Simulation summary

Formula; Space group; Case; Functional; Atomic volume [Å3/atom]; measured
E-phase NiTiSi; -; uniaxial strain ε = -1% along [100]; CHGNet 0.3.0 (machine-learned potential); 13.2; unstrained NiTiSi (Pnma): volume = 13.19 Å³/atom (diffraction)
Zn₂Hg₄S₃Te₃; P3m1, trigonal; -; DFT (r2SCAN); 28.4; -
Zn₃Pb₃SeTe₅; Cm, monoclinic; -; DFT (PBEsol); 30.8; -
AlPd₂Ba₂; Fdd2, orthorhombic; -; DFT (PBEsol); 26.0; -
BiCoNb₃; P2₁/m, monoclinic; -; DFT (PBEsol); 18.1; -
Sn₂Co₄Mo₃; P-3m1, trigonal; -; PET-OMat-S (machine-learned potential); 14.5; -
Nb3MoRu2; P4/mmm; +2% biaxial strain in the (001) plane; BEEF-vdW; 16.7; -
Ni₃CuCa₈; Pm, monoclinic; -; DFT (r2SCAN); 29.4; -
GaIn₅NAs₅; Cm, monoclinic; -; PET-OMat-S (machine-learned potential); 26.0; -
Ga₂TeSe₄; I4/m, tetragonal; -; SCAN+rVV10; 25.8; -
In₄CdPd; P4/mmm, tetragonal; -; DFT (r2SCAN); 24.4; -
AlRu₄Nb₂Ti; R-3m, rhombohedral; (0001) in-plane biaxial strain of -1%; DFT (r2SCAN); 14.7; -
Li3SbO4; C2/m; -; AM05; 9.6; Li3SbO4 (P2/c): volume = 9.49 Å³/atom (293 K, diffraction)
Hf2Co6C; Fm-3m; -; PET-OMat-S (machine-learned potential); 11.6; -
BaAl2SnO6; P4/mmm; -; DFT (PBEsol); 10.7; -
Al₃PdIr₂Zr₃; P-62m, hexagonal; -; r2SCAN-L; 17.5; -
Ba2FeCu3Ga10; Cm; at 5 GPa; PET-OMAD-S (machine-learned potential); 17.0; -
InPd₂Ti₂Sb; Ama2, orthorhombic; 2.5 GPa; SG4; 18.9; -
Pb₂GaLiO₆; P-31m, trigonal; -; DFT (PBEsol); 11.8; -
PtS₂Cl₆; P-1, triclinic; -; rev-vdW-DF2; 24.9; -
Hg₃S₂Se; P6₃mc, hexagonal; (0001) in-plane biaxial strain of +1%; Stillinger-Weber (force field); 26.4; -
SrNi2Si2; I4/mmm; -; DFT (r2SCAN); 16.8; -
Ba2PtNi3; R-3m; +2% uniaxial strain along [0001]; hybrid DFT (HSE06); 18.8; -
copper indium diselenide; R-3m, rhombohedral; (0001) in-plane biaxial strain of +1.5%; DFT (PBEsol); 19.9; unstrained CuInSe2 (I-42d): volume = 24.24 Å³/atom (diffraction)
MoV₂O₈; Cmm2, orthorhombic; -; DFT (PBEsol); 12.8; volume = 13.18 Å³/atom (diffraction)
cotunnite-type cadmium fluoride; -; -; DFT (PBEsol); 12.1; CdF2 (Fm-3m): volume = 13.03 Å³/atom (diffraction)
manganese tetraboride; Pnnm, orthorhombic; -; DFT (PBEsol); 7.1; MnB4 (C2/m): volume = 7.33 Å³/atom (diffraction)
Mn₈VW₃; P3m1, trigonal; -; MACE-MPA-0 (machine-learned potential); 12.3; -
Cd₂Mg₂Cs₄Sb₃As; Fmm2, orthorhombic; 2 GPa; DFT (PBEsol); 31.5; -
Si₅C₂Sn₃; Cm, monoclinic; uniaxial strain ε = -1% along [010]; DFT (PBEsol); 18.4; -
TiSi₃TaC₅; P3m1, trigonal; -; DFT (PBEsol); 11.6; -
Al₃Fe₂Mn; Cmmm, orthorhombic; -; PET-OMat-S (machine-learned potential); 12.2; -